- cubic MnO₂ in Pa3̄, no. 205: r2SCAN+U G-modulus 161 GPa, Young modulus 400 GPa
- LiYZrON2 in R3m: r2SCAN+rVV10 G-modulus 69 GPa, Young modulus 176 GPa
- jacobsite (Fe₂MnO₄): r2SCAN+U G-modulus 65 GPa, Young modulus 172 GPa
- orthorhombic AlFe₂B₂ in Cmmm, no. 65: r2SCAN meta-GGA G-modulus 156.6 GPa, Young modulus 383 GPa [lab value: shear modulus 107.7 GPa (298 K, mechanical resonance), Young's modulus 264.5 GPa (298 K, mechanical resonance)]
- cubic Ru₄Co₃KO₁₂ in Im3̄, no. 204: r2SCAN meta-GGA G-modulus 88 GPa, Young modulus 233 GPa
- triclinic WMn₂CdO₆ in P1̄, no. 2: r2SCAN+U+rVV10 G-modulus 42 GPa, Young modulus 114 GPa
- orthorhombic MnTiP in Pnma, no. 62: r2SCAN meta-GGA G-modulus 123 GPa, Young modulus 295 GPa
- Se2Br2 in Aea2: r2SCAN+rVV10 G-modulus 5 GPa, Young modulus 12 GPa
- Mn3Zn in Cmcm: r2SCAN meta-GGA G-modulus 46 GPa, Young modulus 116 GPa
- cubic TiPd₃S₄ in Pm3̄n, no. 223: DFT (PBEsol) G-modulus 12 GPa, Young modulus 34 GPa
- hexagonal Mo₄Mg₁₅O₂₁ in P6₃/mcm, no. 193: r2SCAN+U G-modulus 116 GPa, Young modulus 276 GPa
- TbMo6S8 in R-3: r2SCAN meta-GGA G-modulus 48 GPa, Young modulus 124 GPa
- hexagonal V₂MgB₆ in P6₃/mmc, no. 194: DFT (PBEsol) G-modulus 240 GPa, Young modulus 544 GPa
- cubic NiCo in Fd3̄m, no. 227: r2SCAN meta-GGA G-modulus 86 GPa, Young modulus 227 GPa [lab value: NiCo (fcc, Fm-3m): shear modulus 69.6 GPa, Young's modulus 183.4 GPa (tensile test)]
- SrFeN in Cmcm: r2SCAN meta-GGA G-modulus 24 GPa, Young modulus 64 GPa
- rock-salt InN in Fm-3m: r2SCAN meta-GGA G-modulus 110 GPa, Young modulus 275 GPa
- monoclinic VAlNaO₄F in C2/c, no. 15: r2SCAN+rVV10 G-modulus 55 GPa, Young modulus 137 GPa
- hexagonal Os₃Mn₄Tc in P6̄m2, no. 187: r2SCAN meta-GGA G-modulus 96 GPa, Young modulus 250 GPa
- triclinic TaFe₂NiO₆ in P1, no. 1: r2SCAN+U G-modulus 70 GPa, Young modulus 187 GPa
- hexagonal Cr₆Ti₆Ge₅Sb in P6̄2m, no. 189: r2SCAN meta-GGA G-modulus 79 GPa, Young modulus 193 GPa
- monoclinic Ta₂FeMnSr₂Ba₂O₁₂ in C2/m, no. 12: r2SCAN meta-GGA G-modulus 88 GPa, Young modulus 223 GPa
- tetragonal Be₁₂Ta₃Mg₂C₁₀ in P4/mmm, no. 123: DFT (PBEsol) G-modulus 180 GPa, Young modulus 413 GPa
- hexagonal Mn₁₁Mo₂Ti₆ in P6̄m2, no. 187: r2SCAN meta-GGA G-modulus 89 GPa, Young modulus 205 GPa
- trigonal AlSiCN in P3m1, no. 156: r2SCAN meta-GGA G-modulus 157 GPa, Young modulus 380 GPa
- tetragonal BiBa₂ in I4/mmm, no. 139: r2SCAN+rVV10 G-modulus 16 GPa, Young modulus 39 GPa
- tetragonal TcTe₂O₆ in P4̄2₁m, no. 113: r2SCAN meta-GGA G-modulus 42 GPa, Young modulus 103 GPa
- orthorhombic Rh₅CoFe₆ in Immm, no. 71: r2SCAN meta-GGA G-modulus 85 GPa, Young modulus 224 GPa
- FeMoO3 in C2/m: r2SCAN+U G-modulus 51 GPa, Young modulus 137 GPa
- rhombohedral PtMnO₃ in R3c, no. 161: r2SCAN+U G-modulus 69 GPa, Young modulus 186 GPa
- rhombohedral AlCo₃U₂ in R3̄m, no. 166: r2SCAN meta-GGA G-modulus 56 GPa, Young modulus 151 GPa
- orthorhombic Ga₃Ni₅CoGeAs₂ in Pmn2₁, no. 31: r2SCAN meta-GGA G-modulus 64.4 GPa, Young modulus 168 GPa
- monoclinic BaB₃C₂N in C2, no. 5: r2SCAN meta-GGA G-modulus 61 GPa, Young modulus 155 GPa